DFT results

Formula; Space group; Case; Theory; Remark; Result; experiment
AlGeTaO₆; P4₂nm, tetragonal; -; r2SCAN0; -; theoretical E_g^dir 4.903 eV; -
NaRbPo; P4/nmm, tetragonal; -; HSE06; -; "strong-absorption onset (α = 10 μm⁻¹) 3.155 eV; R at 589 nm 18.24 %; refractive index n (λ = 589 nm) 2.485; imaginary refractive index (589 nm) 0.107; refractive index n (λ = 193 nm) 1.294; imaginary refractive index (193 nm) 1.540"; -
Fe6Co; R-3m; at 4.5 GPa; PBEsol; -; mean atomic volume 10.7 Å³ per atom; -
CoBa₂PO₆; Fm3̄m, cubic; (111)-layered antiferromagnetic order; PBEsol; -; net spin moment 0.00 μ_B/atom; -
Tl₂Cu₃SeS; R3m, rhombohedral; -; r²SCAN; -; lowest optical-branch frequency at the BZ center (negative for an imaginary mode) 36.72 cm⁻¹; -
NiB₄; R3̄m, rhombohedral; -0.8% (0001) biaxial strain; PET-OMat-S (machine-learned potential); -; "strain energy E_s 1.178 meV/atom; half-trace of the in-plane stress tensor (compression negative) -3.224 GPa"; -
brannerite-type zinc metavanadate; -; uniaxial strain ε = -2% along [001]; vdW-DF-cx; -; theoretical E_g^dir 2.236 eV; unstrained ZnV2O6 (C2/m): smallest direct gap 2.6 eV (powder, diffuse reflectance)
NbKRb₂O₄; I4̄2m, tetragonal; -; vdW-DF2; -; direction-averaged hole mass m_h (harmonic mean) 3.381 m_0; -
Co2Pd2Cu; I4mm; -; EAM (force field); -; "elastic modulus C44 82.20 GPa; ν_H 0.353; polycrystalline longitudinal sound velocity 4.810 km/s; shear sound speed (polycrystalline) 2.293 km/s; Debye characteristic temperature from elastic data 327.4 K"; -
Al₃Rh₅; Cmmm, orthorhombic; -; HSE06; doubtful: it includes the strain energy of another functional's geometry; E_form -0.97 eV/atom; -
Fe₄WV; F4̄3m, cubic; -; BEEF-vdW; doubtful; mean atomic volume 12.2 Å³ per atom; -
Mn2B2Ga; Cmmm; -; PBEsol; -; net spin moment 0.15 μ_B/atom; -